Calculated properties

Task: estimate the HSE06 hybrid DFT result for tetragonal Ti2TaNbRu2Al10 in I4/mmm, no. 139.
Answer: density of electronic states g(E) within roughly 0.4 eV on either side of the Fermi level 0.492 states/eV per atom

Q: What does HSE12 give for WRhPd6 in P4/mmm?
A: The calculated energy gap is 0.00 eV.

Q: What does DFT (PBEsol) give for FeB2 in P6/mmm (on the lattice of AlB2)?
A: The density of electronic states g(E) within roughly 0.2 eV on either side of the Fermi level is 0.703 states/eV per atom, the average band velocity magnitude at E_F is 3.008 10⁵ m/s, the DOS spin polarization near E_F is 0.25 % and the maximum spin magnetic moment on a single atom is 2.544 μB.

Q: What does r2SCAN meta-GGA give for tetragonal ZrRh6Al in P4/mmm, no. 123 (biaxial ε_∥ = -2%, (001) plane)?
A: The cell length a is 5.380 Å, the c-axis lattice parameter is 3.941 Å, the calculated density is 10.71 g/cm3, the mean nearest-neighbor separation is 2.647 Å, the smallest first-neighbour distance of rhodium is 2.605 Å and the longest Rh–neighbour distance in the first coordination sphere is 2.781 Å.

Q: What does DFT (PBEsol) give for hexagonal CaCdOS in P63mc, no. 186?
A: The c13 is 49.72 GPa, the c33 is 107.6 GPa, the c44 is 27.72 GPa, the VRH Poisson's ratio is 0.318, the longitudinal sound speed in the polycrystalline material is 5.027 km s⁻¹ and the v_t (polycrystal) is 2.597 km s⁻¹.

Task: estimate the r2SCAN meta-GGA result for Pd6Si in P4/mmm (at 6 GPa).
Answer: cell volume per atom 14.6 Å³/atom

Q: What does rVV10 give for rhombohedral COS in R3m, no. 160 (P = 4.5 GPa)?
A: The frequency of the lowest Γ-point optical mode (negative values denote imaginary frequencies) is 169.3 cm^-1.

Q: What does DFT (PBEsol) give for CsHTe in P21/m?
A: The cell volume per atom is 37.6 Å³/atom.

Q: What does DFT (PBEsol) give for trigonal Sr3Ga3Ge2TaO14 in P321, no. 150?
A: The polycrystalline shear modulus in the Voigt-Reuss-Hill approximation is 43.72 GPa, the Young's modulus (Voigt–Reuss–Hill average) is 114.2 GPa, the c11 is 141.8 GPa, the c12 is 66.39 GPa and the c13 is 70.89 GPa.

Task: estimate the r2SCAN+rVV10 result for V4ZrS10 in P-3m1 (-3% biaxial strain in the (0001) plane, other dimensions held).
Answer: density of electronic states g(E) within roughly 0.4 eV on either side of the Fermi level 0.450 states/eV per atom, DOS spin polarization near E_F 65.03 %, maximum spin magnetic moment on a single atom 1.152 μB, E_strained − E_unstrained 20.95 meV/atom and half-trace of the in-plane stress tensor (compression negative) -5.985 GPa

In experiments on Cs2SnCl6 (Fm-3m), the volume is 30.78 Å³/atom (diffraction).
Task: estimate the r2SCAN meta-GGA result for vacancy-ordered double perovskite Cs2SnCl6 in Fm-3m, no. 225.
Answer: cell volume per atom 31.7 Å³/atom

Q: What does DFT (PBEsol) give for thortveitite-type Sc2Ge2O7 in C2/m?
A: The cell volume per atom is 12.4 Å³/atom.

Task: estimate the DFT (PBEsol) result for inverse spinel Mg2TiO4 in Imma, no. 74 (remark: doubtful).
Answer: reciprocal of the direction-averaged inverse hole effective mass 1.787 m_e

Task: estimate the DFT (PBEsol) result for trigonal CsAg2TlSe2 in P-3m1, no. 164.
Answer: B_0 37 GPa

Task: estimate the r2SCAN meta-GGA result for C40 TiSi2 in P6222, no. 180 (P = 1.5 GPa).
Answer: volume change -0.976 %

Q: What does DFT (PBEsol) give for orthorhombic Ca4SnSiO8 in Cmmm, no. 65?
A: The effective mass of electrons is 0.42 m_e.

Q: What does MACE-MPA-0 (machine-learned potential) give for cubic HfZr3Co4Fe4In4 in P-43m, no. 215?
A: The frequency of the lowest Γ-point optical mode (negative values denote imaginary frequencies) is 90.57 cm^-1.

Experiment gives Ga (Cmcm) a volume of 18.68 Å³/atom (257 K, diffraction).
Q: What does rMS-RPBEl give for cubic Ga in Pm-3n, no. 223?
A: The cell volume per atom is 18.2 Å³/atom.

Q: What does r2SCAN meta-GGA give for orthorhombic MnFe8Ni3 in Pmmm, no. 47?
A: The cell volume per atom is 11.7 Å³/atom.

Task: estimate the DFT (PBEsol) result for rhombohedral Pt2Au3 in R-3m, no. 166.
Answer: cell volume per atom 16.1 Å³/atom

Task: estimate the DFT (PBEsol) result for tetragonal YbMn2Sn2 in I4/mmm, no. 139 (remark: not the ground state).
Answer: cell volume per atom 20.1 Å³/atom

Task: estimate the r2SCAN meta-GGA result for tetragonal Fe9Co2Pd in P4/mmm, no. 123.
Answer: density of electronic states g(E) within roughly 0.4 eV on either side of the Fermi level 0.499 states/eV per atom, DOS spin polarization near E_F -48.74 %, polycrystalline shear modulus in the Voigt-Reuss-Hill approximation 91.45 GPa, Young's modulus (Voigt–Reuss–Hill average) 235.7 GPa, c11 311.5 GPa and c12 97.23 GPa

Task: estimate the HSE06+D3 result for tetragonal AgH4WNO4 in I-4, no. 82.
Answer: cell volume per atom 14.0 Å³/atom

Measurements on K2HgCl4 (Pnma) find a volume of 30.60 Å³/atom (diffraction).
Q: What does SevenNet-0+D3(BJ) (machine-learned potential) give for monoclinic K2HgCl4 in C2/m, no. 12 (remark: doubtful: it relaxed to a cell whose proportions differ from the given one's by over 8%)?
A: The cell volume per atom is 28.1 Å³/atom.